Calculated properties

## reaction Ti(CH3CH(CH3)O)3(CH3C(CH3)O)* → Ti(CH3CH(CH3)O)3* + CH3C(CH3)O* on Si-terminated C49-TiSi2(021) (axes a < c < b)
harmonic transition-state theory on rev-vdW-DF2 results
remark: this method missed its lab check on barriers; the surface itself rearranges; the barrier may be too low, as DFT didn't follow the whole path
log10 of the backward rate constant in site⁻¹ s⁻¹ at 300 °C and unit coverages: 0.7

## clean W(110) surface, reaction Ru(EtCp)2 → C14H17Ru* + H* (by C-H scission; Ru(EtCp)2 = bis(ethylcyclopentadienyl)ruthenium) at a full inhibitor layer of butanethiol (bound by BuSH → C4H9* + S* + ½ H2; 2.7 per nm²), surface cell area 1.48 nm², p = 10 Pa
transition-state theory on r2SCAN+rVV10 results
remark: not checked against measurements; an unconfirmed saddle; assumes that the H is carried off; the inhibitors move aside, over an unknown barrier; with estimated vibrations
lg(r_net / s⁻¹) per site, competing pathways excluded, T = 150 °C: -7.1
lg(r_net / s⁻¹) per site, competing pathways excluded, T = 250 °C: -6.1
lg(r_net / s⁻¹) per site, competing pathways excluded, T = 350 °C: -5.4

## charge-compensated La/Al co-doped polar orthorhombic ZrO₂ (Pca2_1) with La on 6.25% and Al on 6.25% of cation sites and vacancies on 3.12% of O sites, relaxed lattice parameters and positions (zero stress), one Zr₂₈La₂Al₂O₆₂ SQS, no configurational averaging
HSE results
remark: not checked against measurements; the polar phase is strongly distorted
average high-frequency dielectric constant ε_∞: 4.50

## an isolated pair of neutral Ti and Mo atoms, lowest electronic state found, relative to the separate atoms
scalar-relativistic Hartree-Fock results
remark: not checked against measurements
energy relative to the separated atoms at R = 0.25 Å: 9610.1 eV
energy relative to the separated atoms at R = 0.3 Å: 6402.4 eV
energy relative to the separated atoms at R = 0.35 Å: 4311.6 eV
energy relative to the separated atoms at R = 0.4 Å: 2989.1 eV
energy relative to the separated atoms at R = 0.45 Å: 2149.8 eV
energy relative to the separated atoms at R = 0.5 Å: 1582.6 eV

## Nb₃B₃C (Cmcm), r2SCAN-relaxed structure, c < a < b
PBEsol + Boltzmann transport with a constant mean free path results
remark: not checked against measurements
transverse ordinary magnetoresistance Δρ/ρ_0 (three-axis mean, B × mean free path = 100 T·nm): 4.0 %
transverse ordinary magnetoresistance Δρ/ρ_0 (three-axis mean, B × mean free path = 1000 T·nm): 90 %
longitudinal orbital MR (three-axis average, field × mean free path = 100 T nm): 2.1 %
longitudinal orbital MR (three-axis average, field × mean free path = 1000 T nm): 24 %

## AlFI* → AlF* + I* on Al/Co-terminated CoAl(110)
rev-vdW-DF2 results
r(Al···I) of the scissile bond in the transition structure: 4.28 Å
TS imaginary mode frequency with a frozen slab (absolute value): 47 cm-1
net QTAIM charge on the adsorbate in the transition state: 0.41 e
ZPE correction to the forward barrier: -0.01 eV

## Ta₂N (P-3m1), Ta lattice sites left vacant at random, concentration 18% on the tantalum sublattice, 12.1 per 100 sites overall, frozen ions, orientationally averaged
r2SCAN + Kubo-Greenwood on PBEsol geometries results
remark: not checked against measurements
electrical resistivity in the T → 0 limit: 232 μΩ·cm
specific residual resistivity of the defects ρ_0/c: 19 μΩ cm per % of sites

## interstitial H in amorphous Ga-Zn oxide (Ga:Zn = 1:5), 150-atom sample no. 2, Fermi level at the conduction band minimum, against ½H2
r²SCAN results
remark: a learned potential made the glass; not checked against measurements; the trap may ionise in a larger cell
formation energy at the energetically preferred site for a hydroxyl beside a pair of trapped electrons, net charge -1: 0.15 eV

## amorphous Si3N4 with 4.3 NH2 and 4.3 NH per nm², inhibitor layer of methanesulfonic acid (bound by MeSO3H + NH2* → CH3SO3* + NH3), 1.16 nm² cell
optB88-vdW//r2SCAN+rVV10 results
remark: r2SCAN+rVV10 missed its lab check on layers' densities and losses; one patch of a glass that a learned potential made; the slab has a lower form
reaction energy per additional molecule on increasing the coverage from 0 to 0.9 nm⁻²: -1.16 eV
reaction energy per additional molecule on increasing the coverage from 0.9 to 1.7 nm⁻²: -1.10 eV
reaction energy per additional molecule on increasing the coverage from 1.7 to 2.6 nm⁻²: -0.88 eV
reaction energy per additional molecule on increasing the coverage from 2.6 to 3.4 nm⁻²: -0.92 eV
reaction energy per additional molecule on increasing the coverage from 3.4 to 4.3 nm⁻²: -0.09 eV

## CH₃C(CH)CH₂* → CH₂C(CH)CH₂* + H* on Al/Rh-terminated RhAl(110)
RPBE//rev-vdW-DF2 results
remark: not checked against measurements
reaction energy for separately adsorbed reactants and products: 0.57 eV

## wurtzite BeO (P6₃mc), Sb on the Be site
r²SCAN results
unpaired-electron count n_unp at a net charge of +3: 0.0
unpaired-electron count n_unp at a net charge of +2: 1
unpaired-electron count n_unp at a net charge of +1: 0.0
unpaired-electron count n_unp at a net charge of 0: 1
unpaired-electron count n_unp at a net charge of -1: 0.0
unpaired-electron count n_unp at a net charge of -2: 1

## gas-phase reaction PtMe2(PMe3)2 → PtMe2(PMe3) + PMe3
ωB97M(2)//PBE0-D3(BJ) results
remark: not checked against measurements
bond dissociation enthalpy at 298 K: 198.5 kJ/mol

## Mg-for-Al substitution at the (10-10) 180° domain wall of wurtzite-structure AlN, zigzag IDB*, +4% biaxial strain perpendicular to c, q = -1, 94 Å² of wall per defect
PBEsol on r2SCAN+rVV10 geometries results
remark: not checked against measurements; uncorrected for its images' field, which can attract the wall
domain-wall binding energy of the defect (positive = bound): 0.136 eV
absolute energy difference between the two domains: 0.000 eV

## gas-phase dissociative electron attachment e⁻ + SeCl(OEt) → SeCl + OEt⁻
ωB97M-V//ωB97X-D3(BJ) results
remark: not checked against measurements
thermochemical threshold E_th(0 K): 0.71 eV

## amorphous HfO2 with 6.7 OH per nm², reaction MoCl5 → MoCl4* + Cl* at a full inhibitor layer of butylphosphonic acid (bound by BuPO3H2 + OH* → PC4H10O3* + H2O; 3.3 per nm²), 1.19 nm² cell
optB88-vdW//r2SCAN+rVV10 results
remark: not checked against measurements; an unconfirmed saddle; one patch of a glass that a learned potential made
E_TS − E(separated reactants): 0.37 eV
activation barrier relative to the adsorbed state: 1.13 eV
change in transition-state energy due to the inhibitor (inhibited − uninhibited, most favorable site on each): 2.74 eV

## orthorhombic Ni₂Si
r²SCAN results
lattice parameter a: 4.9316 Å
length of lattice vector b: 3.6976 Å
unit-cell parameter c: 7.0088 Å
experiment: a = 5.007 Å (powder XRD at room temperature, on the paper's own axes)